DFT results

r2SCAN gives Ga₃AlBSb₅ in Imm2 a volume of 27 Å³/atom. r²SCAN-L gives Cu₃RhAl₄ in Im3̄m a volume of 13 Å³/atom. OFR2 gives YAgCuIn in F4̄3m a volume of 19 Å³/atom. r²SCAN+SOC predicts that TiV₄W in F4̄3m has a volume of 14 Å³/atom. HSE06+D3(BJ) gives Sc₂Sb₂S₃Te₃ in R3̄m a volume of 25 Å³/atom. PET-OMat-S (machine-learned potential) gives Co₃Ni₂ in C2/m a volume of 11 Å³/atom. HSE06 gives rock-salt BaTe in Fm3̄m a volume of 44 Å³/atom. As measured, it has a volume of 42.62 Å³/atom (diffraction). PBEsol predicts that RuNi2Zn3 in P4/mmm has a volume of 12 Å³/atom. PET-OMat-S (machine-learned potential) gives La4GaPS2 in P2/m a volume of 27 Å³/atom. SevenNet-0 (machine-learned potential) predicts that TlGa3Al2As6 in P3m1 has a volume of 25 Å³/atom. PET-OMat-S+D3(BJ) (machine-learned potential) gives MgGe₂O₅ in Cmcm a volume of 11 Å³/atom. rVV10 gives PbGe₂SeTe₂ in P3m1 a volume of 30 Å³/atom. PET-OMat-S (machine-learned potential) gives ordered Sn₀.₅Si₀.₅Pb₃ in P3m1 a volume of 39 Å³/atom. r2SCAN predicts that Ba2RuZnO6 in Fm-3m (remark: not the ground state) has a volume of 13 Å³/atom. r²SCAN+rVV10+SOC predicts that InGa₅BAs₇ in R3m has a volume of 22 Å³/atom. HSEsol predicts that ScPdNi4 in F-43m has a volume of 12 Å³/atom. r²SCANh predicts that Be₂Ge₂P₃Sb in C2 has a volume of 19 Å³/atom. PBEsol predicts that 2H delafossite CuAlO₂ (under 4 GPa pressure) has a volume of 10 Å³/atom. As measured, CuAlO2 (P63/mmc) at ambient pressure has a volume of 9.99 Å³/atom (diffraction). PBEsol predicts that CsNa₂CeCl₆ in R3 has a volume of 30 Å³/atom. MS-PBEl predicts that Ca₂AgMg in Amm2 has a volume of 31 Å³/atom. PBEsol predicts that Mo2Co3Cu in R-3m has a volume of 12 Å³/atom. r²SCAN+SOC gives RhPt₂Sn in P4/mmm (-2.4% uniaxial strain parallel to [110]) a volume of 16 Å³/atom. LDA predicts that LiNbO₃ in P4mm has a volume of 12 Å³/atom. In experiments on LiNbO3 (R3c), the volume is 10.62 Å³/atom (293 K, diffraction). HSEsol gives Mg₂Rh₂P in P4/mbm a volume of 15 Å³/atom. r²SCAN+D3(BJ) gives Rb₂Cu₂SSe in Amm2 a volume of 30 Å³/atom. BEEF-vdW predicts that Mg₆SeTe₅ in R3 (under biaxial strain of +3% in the (101̄0) plane) has a volume of 35 Å³/atom. PBEsol predicts that CaCu₂SiSe₄ in I4̄2m has a volume of 23 Å³/atom. SevenNet-0 (machine-learned potential) predicts that YZr₂N₃ in I4/mmm (under biaxial strain of -1% in the (001) plane) has a volume of 13 Å³/atom. r2SCAN predicts that Sn3Te2I2 in C2/m has a volume of 38 Å³/atom. CHGNet 0.3.0 (machine-learned potential) gives ordered In₀.₂₅Al₀.₇₅N in R3m (under biaxial strain of +1.2% in the (0001) plane) a volume of 12 Å³/atom. LDA gives GaAl₂BN₄ in I4̄ a volume of 9 Å³/atom. PET-OMat-S (machine-learned potential) gives In₄GaAs₃Sb₂ in R3m a volume of 31 Å³/atom.